Calculated properties

formula	space group	case	theory	remark	result	measured
monoclinic Al2Ga3N2P3(010)	Cm	film 7.1 angstroms in thickness	HISS	doubtful: it includes the strain energy of another functional's geometry	surface energy σ 0.90 J/m^2	-
tetragonal Mg4NbRh5	P4/mmm	Zr substituting for Nb (Zr_Nb), 1 out of 4	SevenNet-0 (machine-learned potential)	-	substitutional energy -0.53 eV	-
hexagonal FrScSe2	P63/mmc	Cs substituting for Fr (Cs_Fr), 1 out of 8	HSE06	-	calculated largest eigenvalue gap in the neighborhood of the Fermi level 2.249 eV; calculated gap between the highest occupied and lowest unoccupied levels 2.249 eV	-
tetragonal GaSrZn3	I4mm	Sn substituting for Ga (Sn_Ga), 1 out of 5	r2SCAN+D3(BJ)	-	substitutional energy -0.16 eV	-
SrCa2Zn3	P4/mmm	(110) surface, 7.8 Å film	BLYP	-	electronic DOS in a window of about ±0.2 eV centered on the Fermi energy 0.666 states/eV per atom	-
trigonal In3La9O2	P-3m1	-	r2SCAN+SOC	-	electronic DOS in a window of about ±0.4 eV centered on the Fermi energy 0.878 states/eV per atom	-
tetragonal NbTa2W5	P-4m2	Ti substituting for Nb (Ti_Nb), 1 out of 4	PET-OMat-S (machine-learned potential)	-	substitutional energy -0.04 eV	-
HfRuSi	Pnma	-	r2SCAN+SOC	-	calculated bandgap 0.00 eV	-
In2TeSe	P-6m2	-	PBEsol+D3	doubtful: it includes the strain energy of another functional's geometry	formation energy from the elements -0.37 eV/atom	-
orthorhombic AlAsGaSb(010)	Pmm2	film 14.6 angstroms in thickness	SevenNet-l3i5 (machine-learned potential)	-	surface energy σ 0.48 J/m^2	-
tetragonal MgTi	P4/nmm	Mn substituting for Mg (Mn_Mg), 1 out of 18	PET-OMat-S (machine-learned potential)	-	substitutional energy 0.73 eV	-
tetragonal GeNiPd	P4/nmm	Mo substituting for Ni (Mo_Ni), 1 out of 8	r2SCAN	-	a-axis lattice constant 3.622 Å; c-axis length 6.345 Å; avg. dopant–NN distance (8 neighbors) 2.541 Å; change in cell volume per atom 2.828 %	-
trigonal Au3Bi3In4	P3m1	Zn substituting for Au (Zn_Au) (next to 3 Au and 4 In), 1 out of 9	r2SCAN	-	substitutional energy 0.22 eV	-
Pd6Cu5Ge	Cmmm	-	PET-OMAD-S (machine-learned potential)	-	atomic volume 13.2 Å³ per atom	-
orthorhombic Br2CaClNa	Cmcm	-	SCAN0	-	calculated largest eigenvalue gap in the neighborhood of the Fermi level 6.589 eV; calculated gap between the highest occupied and lowest unoccupied levels 6.589 eV	-
tetragonal BaCu2InS4	I-42m	neutral In-on-Ba antisite (In_Ba), 32-atom cell, chemical potentials of the pure elements	HSE06	doubtful: it includes the strain energy of another functional's geometry	E_f 4.20 eV	-
Sr-åkermanite (distrontium magnesium disilicate)	P-421m	-	r2SCAN+D3(BJ)-ATM	-	calculated largest eigenvalue gap in the neighborhood of the Fermi level 5.302 eV; calculated gap between the highest occupied and lowest unoccupied levels 5.302 eV	optical gap 7.0 eV (roughly, between 10 K and room temperature, from the excitation spectra of Eu²⁺)
ZrNi4P2	P42/mnm	neutral Ni-on-P antisite, 28-atom cell	HSE06	-	electronic DOS in a window of about ±0.4 eV centered on the Fermi energy 0.524 states/eV per atom	-
monoclinic O10OsP2Ru3	C2/m	-	PBEsol	-	formation energy from the elements -1.21 eV/atom	-
tetragonal CCrN2Ti2	I4mm	vanadium substituting for Cr, doped with 20% vanadium	r2SCAN	not the ground state; doubtful	electronic DOS in a window of about ±0.4 eV centered on the Fermi energy 0.287 states/eV per atom; DOS spin polarization near E_F -12.20 %; total magnetic moment per cell 7.155 Bohr magnetons; largest local spin magnetic moment μ_spin 2.328 Bohr magnetons	-
trigonal HfSTe	P-3m1	Bi substituting for Te (Bi_Te), 1 out of 8	r2SCAN+D3(BJ)	-	electronic DOS in a window of about ±0.4 eV centered on the Fermi energy 0.287 states/eV per atom	-
NiBi4	P4/nbm	(100) surface, 13.0 Å film	HSE06	-	calculated bandgap 0.00 eV	-
trigonal C3N3P2Ti8	P-3m1	-	MACE-MPA-0 (machine-learned potential)	-	B_0 234 GPa	-
monoclinic Ag2GeIn2O6(010)	C2/m	film 9.5 angstroms in thickness	HSE06	-	IP 5.25 eV	-
KI	Fm-3m	-	PBEsol	-	max. Γ phonon freq. (computed cell) 107.6 cm^-1	-
La3Sb	Pm-3m	neutral Sb interstitial, 32-atom cell, Sb-rich	MACE-MPA-0 (machine-learned potential)	doubtful: the cell, or its vacuum, may be too small for this result	E_f 1.39 eV	-
Ta4AlS8	F-43m	Br substituting for S (3-fold site), 12.5% Br	r2SCAN-L	-	electronic DOS in a window of about ±0.4 eV centered on the Fermi energy 0.176 states/eV per atom	-
hexagonal AsHfPd(10-10)	P-62m	film 23.0 angstroms in thickness	r2SCAN+SOC	-	electronic DOS in a window of about ±0.2 eV centered on the Fermi energy 0.581 states/eV per atom	-
monoclinic HfRh4Si4Ti3	Pm	-	PBEsol	-	v_L (polycrystal) 6.450 km s⁻¹; transverse acoustic velocity v_T in polycrystalline form 3.515 km s⁻¹; θ_D from the mean sound velocity 479.2 K	-
orthorhombic CSiTi3(001)	Pnma	film 11.8 angstroms in thickness	r2SCAN+D3(BJ)-ATM	-	calculated bandgap 0.00 eV	-
trigonal AlCu2FeO4(10-10)	P-3m1	film 7.3 angstroms in thickness	r2SCAN	-	surface energy σ 0.90 J/m^2	-
tetragonal FePt2Ta	P4/mmm	neutral missing Ta atom (v_Ta), 32-atom simulation cell	PBEsol+DMFT	-	largest local d moment surviving at long times in the paramagnet 1.780 Bohr magnetons; max. instantaneous d moment 2.320 Bohr magnetons	-